At the G0W0 with spin-orbit coupling level, α-bismuth sesquioxide shows a calculated band gap of 3.27 eV. Measurements on it find a band gap of 2.8 eV (α, monoclinic).
According to DFT-HSE06, CsY3O5 in Pnma has a calculated band gap of 5.36 eV.
At the r²SCANh level, In2TeO6 (indium tellurate) in P321 shows a calculated band gap of 3.04 eV.
According to DFT-HSE06, Ba4O12TiZr3 in P4/mmm has a calculated band gap of 3.37 eV.
According to r²SCAN+rVV10, CO5Ti4 in C2/m has a calculated band gap of 0.00 eV.
At the DD-r²SCANH with spin-orbit coupling level, ordered In0.125Ga0.875N in Cm shows a calculated band gap of 3.15 eV.
At the DFT-HSE06 level, CdMg2Se5Zn2 in Imm2 shows a calculated band gap of 2.41 eV.
At the DFT-HSE06 level, α-SrSiO3 in C2/c shows a calculated band gap of 6.40 eV.
At the DFT-r2SCAN level, Hf6RuSb2 in P-62m shows a calculated band gap of 0.00 eV.
At the DFT-HSE06 level, TlBS2 in R-3m shows a calculated band gap of 2.48 eV.
According to DD-r²SCANH with spin-orbit coupling, GaSiTe in R-3m has a calculated band gap of 1.43 eV.
According to DFT-r2SCAN, MgMnN2 in R-3m has a calculated band gap of 1.24 eV.
According to DFT-r2SCAN, Cu2HgSnTe4 in I-42m has a calculated band gap of 0.00 eV.
According to DFT-HSE06, BaFe2OS2 in Pmmn has a calculated band gap of 2.49 eV.
According to DFT-HSE06, FeP4Si4 in P1 has a calculated band gap of 1.85 eV. As measured, it has a band gap of 1.18 eV (powder, diffuse reflectance).
At the evGW0 level, PbSb2O6-type CaSb2O6 in P-31m shows a calculated band gap of 6.08 eV. In the lab, it shows a band gap of 3.6 eV (layered structure).